Computed values

| formula | symmetry | method | remark | result | expt. |
|---|---|---|---|---|---|
| CSi3 | #148 | r²SCAN | doubtful: the cells may differ in a second way, such as a distortion that only some of them made, so their differences needn't come from the stated change | density 2.966 g/cm³; lattice constant a 8.222 Å; lattice constant c 5.523 Å | - |
| Cd3Hg5Zn2Te10 | #1 | GGA-PBEsol | - | density 6.897 g/cm³; mean distance to the nearest neighbour 2.743 Å; lattice constant a 7.862 Å; lattice constant b 9.053 Å; lattice constant c 10.18 Å; mean distance from Cd to its 4 nearest neighbours 2.808 Å | - |
| Cd2HfGeO6 | R3 | GGA-PBE | - | density 8.030 g/cm³; mean distance to the nearest neighbour 2.007 Å; lattice constant a 5.457 Å; lattice constant c 13.76 Å; mean distance from Cd to its 3 nearest neighbours 2.239 Å | - |
| ZrTi2Ta2N5 | #71 | GGA-PBE | - | density 9.678 g/cm³; mean distance to the nearest neighbour 2.174 Å; lattice constant a 3.104 Å; lattice constant b 4.398 Å; lattice constant c 15.56 Å; mean distance from Ta to its 6 nearest neighbours 2.199 Å | - |
| In2As3Sc3N8 | #6 | r²SCAN | - | density 4.798 g/cm³; mean distance to the nearest neighbour 1.974 Å; lattice constant a 6.629 Å; lattice constant b 3.224 Å; lattice constant c 11.41 Å; β of the conventional cell 95.80 ° | - |
| Cs2PbSnBrCl5 | I4mm | r²SCAN | - | density 3.882 g/cm³; mean distance to the nearest neighbour 3.023 Å; lattice constant a 7.939 Å; lattice constant c 11.52 Å; mean distance from Br to its 2 nearest neighbours 2.945 Å; mean distance from Cl to its 2 nearest neighbours 2.810 Å | - |
| HfTa4NbN6 | #8 | GGA-PBE | - | density 13.60 g/cm³; mean distance to the nearest neighbour 2.190 Å; lattice constant a 16.25 Å; lattice constant b 3.110 Å; lattice constant c 5.511 Å; β of the conventional cell 108.8 ° | - |
| Si4GeC3 | #8 | GGA-PBEsol | - | density 3.654 g/cm³; mean distance to the nearest neighbour 1.955 Å; lattice constant a 12.33 Å; lattice constant b 3.182 Å; lattice constant c 5.773 Å; β of the conventional cell 117.5 ° | - |
| ordered HgTe0.5Se0.5 | #115 | GGA-PBE | - | density 7.491 g/cm³; mean distance to the nearest neighbour 2.770 Å; mean distance from Te to its 4 nearest neighbours 2.853 Å; mean distance from Se to its 4 nearest neighbours 2.742 Å | - |
| L12 Pd3Au | Pm-3m | GGA-PBEsol | - | density 14.19 g/cm³; mean distance to the nearest neighbour 2.775 Å; mean distance from Au to its 12 nearest neighbours 2.775 Å; mean distance from Pd to its 12 nearest neighbours 2.775 Å | - |
| Au2MgZnPt8 | #8 | GGA-PBEsol | - | density 18.53 g/cm³; mean distance to the nearest neighbour 2.738 Å; lattice constant a 9.567 Å; lattice constant b 9.248 Å; lattice constant c 4.781 Å; β of the conventional cell 120.0 ° | - |
| Ag3BiSe3 | R3c | GGA-PBE | - | density 7.097 g/cm³; mean distance to the nearest neighbour 2.615 Å; lattice constant a 11.95 Å; lattice constant c 8.743 Å; mean distance from Bi to its 3 nearest neighbours 2.760 Å | - |
| HfTiMoN3 | #6 | r²SCAN | - | density 9.580 g/cm³; mean distance to the nearest neighbour 2.109 Å; lattice constant a 5.429 Å; lattice constant b 3.059 Å; lattice constant c 7.605 Å; β of the conventional cell 90.97 ° | - |
| ferruccite (sodium fluoborate) | #63 | r²SCAN | - | density 2.662 g/cm³; mean distance to the nearest neighbour 1.549 Å; shortest distance between two atoms 1.405 Å | density 2.507 g/cm³ (ferruccite, from unit cell, X-ray) |
| ZnIn3Al6 | #1 | GGA-PBEsol | - | density 4.784 g/cm³; mean distance to the nearest neighbour 2.746 Å; lattice constant a 5.613 Å; lattice constant b 6.224 Å; lattice constant c 6.419 Å | - |
| Cs5Sr2Bi2Sb | #107 | GGA-PBE | - | density 4.402 g/cm³; mean distance to the nearest neighbour 3.804 Å; lattice constant a 6.051 Å; lattice constant c 28.42 Å; mean distance from Sb to its 4 nearest neighbours 3.431 Å; mean distance from Bi to its 4 nearest neighbours 3.806 Å | - |
| Hf2ZrSTeSe4 | #8 | r2SCAN+D3(BJ) | - | density 6.572 g/cm³; mean distance to the nearest neighbour 2.642 Å; lattice constant a 19.61 Å; lattice constant b 3.772 Å; lattice constant c 6.313 Å; β of the conventional cell 90.74 ° | - |
| Ge3C2 | #8 | GGA-PBE | - | density 5.672 g/cm³; mean distance to the nearest neighbour 1.949 Å; lattice constant a 19.46 Å; lattice constant b 3.081 Å; lattice constant c 4.866 Å; β of the conventional cell 103.9 ° | - |
| HfZrV2S8 | #1 | GGA-PBEsol | - | density 4.985 g/cm³; mean distance to the nearest neighbour 2.393 Å; lattice constant a 5.847 Å; lattice constant b 5.849 Å; lattice constant c 6.120 Å; mean distance from Hf to its 7 nearest neighbours 2.569 Å | - |
| BaSrHfTiO6 | #47 | GGA-PBE | - | density 6.713 g/cm³; mean distance to the nearest neighbour 2.179 Å; lattice constant a 4.094 Å; lattice constant b 5.750 Å; lattice constant c 5.751 Å; mean distance from Hf to its 6 nearest neighbours 2.073 Å | - |
| caesium bismuth bromide (Cs3Bi2Br9) | #164 | GGA-PBE | - | density 4.323 g/cm³; mean distance to the nearest neighbour 3.096 Å; lattice constant a 8.206 Å; lattice constant c 10.12 Å; mean distance from Bi to its 6 nearest neighbours 2.892 Å | density 4.65 g/cm³, a = 7.969, c = 9.858 Å (trigonal (I), 300 K, powder XRD) |
| WSnSe4 | Imma | r²SCAN | - | density 6.522 g/cm³; mean distance to the nearest neighbour 2.567 Å; lattice constant a 7.050 Å; lattice constant b 7.980 Å; lattice constant c 11.19 Å; mean distance from Se to its 3 nearest neighbours 2.661 Å | - |
| K | Im-3m | GGA-PBE | - | density 0.882 g/cm³ | density 0.86 g/cm³ (bcc) |
| Sc3PO7 | R3m | LDA | - | density 3.314 g/cm³; mean distance to the nearest neighbour 1.776 Å; lattice constant a 8.197 Å; lattice constant c 7.177 Å; mean distance from Sc to its 5 nearest neighbours 2.042 Å | - |
| LiCuAgTeS3I | #1 | GGA-PBE | - | density 4.437 g/cm³; mean distance to the nearest neighbour 2.432 Å; lattice constant a 5.822 Å; lattice constant b 5.864 Å; lattice constant c 5.888 Å; mean distance from Li to its 4 nearest neighbours 2.594 Å | - |
| BaSrTiSnO6 | #82 | GGA-PBE | - | density 6.010 g/cm³; mean distance to the nearest neighbour 2.154 Å; lattice constant a 5.746 Å; lattice constant c 8.158 Å; mean distance from Sr to its 12 nearest neighbours 2.878 Å; mean distance from Ba to its 12 nearest neighbours 2.880 Å | - |
| Ba4TiNbSn2O12 | #139 | GGA-PBEsol | - | density 6.730 g/cm³; mean distance to the nearest neighbour 2.186 Å; lattice constant a 5.809 Å; lattice constant c 16.37 Å; mean distance from Ti to its 6 nearest neighbours 2.023 Å; mean distance from Nb to its 6 nearest neighbours 2.020 Å | - |
| Zn3CdTe4 | P-43m | GGA-PBEsol | - | density 5.814 g/cm³; mean distance to the nearest neighbour 2.653 Å; lattice constant a 6.161 Å; mean distance from Cd to its 4 nearest neighbours 2.768 Å; mean distance from Zn to its 4 nearest neighbours 2.636 Å | - |
| ordered Si0.75Ge0.25O2 | #5 | r²SCAN | - | density 2.752 g/cm³; mean distance to the nearest neighbour 1.625 Å; lattice constant a 7.052 Å; lattice constant b 7.044 Å; lattice constant c 6.921 Å; β of the conventional cell 90.22 ° | - |
| Sn3WO8 | #71 | r²SCAN | - | density 7.669 g/cm³; mean distance to the nearest neighbour 2.021 Å; lattice constant a 6.509 Å; lattice constant b 6.657 Å; lattice constant c 6.675 Å; mean distance from Sn to its 6 nearest neighbours 2.086 Å | - |
| BaCaZrTiO6 | #216 | r²SCAN | - | density 5.177 g/cm³; mean distance to the nearest neighbour 2.154 Å; lattice constant a 8.089 Å; mean distance from Ba to its 12 nearest neighbours 2.860 Å; mean distance from Ca to its 12 nearest neighbours 2.860 Å | - |
| BiBa3N | P63/mmc | GGA-PBEsol | - | density 6.374 g/cm³; mean distance to the nearest neighbour 2.894 Å; lattice constant a 7.579 Å; lattice constant c 6.652 Å; mean distance from Bi to its 12 nearest neighbours 3.914 Å | a = 7.611, c = 6.679 Å (2H, BaNiO3 type) |